rVV10 predicts that C9H7N3OTe [P-1] has a compression modulus of 14 GPa. SevenNet-0 (machine-learned potential) predicts that MnNi6In [P4/mmm] has a compression modulus of 120 GPa. GFN1-xTB (tight binding) predicts that Rh7Si [Fm-3m] has a compression modulus of 193 GPa. PET-OMAD-S (machine-learned potential) gives Hf3Pd5 [P4/mmm] a compression modulus of 160 GPa. r²SCAN predicts that Hf2NiSi2 [C2/m] has a compression modulus of 175 GPa. MACE-MPA-0 (machine-learned potential) predicts that Cs2CuTe2 [C2/m] has a compression modulus of 21 GPa. GGA-PBEsol predicts that CoRh4 [I4/m] (in the unit cell of IrRh4) has a compression modulus of 212 GPa. r²SCAN gives SrGa2 [P6/mmm] a compression modulus of 49 GPa. SevenNet-0 (machine-learned potential) gives Ti8Pt [I4/mmm] (remark: doubtful: it relaxed to a cell whose proportions differ from the given one's by over 8%) a compression modulus of 124 GPa. PET-OMAD-S (machine-learned potential) gives Pd3Al2Sn3 [R-3m] a compression modulus of 99 GPa. GGA-PBEsol gives Mn5Pt [C2/m] (remark: doubtful) a compression modulus of 169 GPa. PBEsol+D3 predicts that Sr2GeO2S2 [C2/m] has a compression modulus of 73 GPa. r²SCAN gives Cs2NiIClBr2 [Pm] (on the lattice of Cs2PtIClBr2) a compression modulus of 9 GPa. GGA-PBEsol predicts that MgS [R3m] has a compression modulus of 58 GPa. As measured, MgS (Fm-3m) has a bulk modulus of 78.9 GPa (powder, high-pressure equation of state). GGA-PBEsol predicts that Co4SiGe [Pmn21] has a compression modulus of 234 GPa. MACE-MPA-0 (machine-learned potential) predicts that SrZrTeO6 [P312] has a compression modulus of 84 GPa.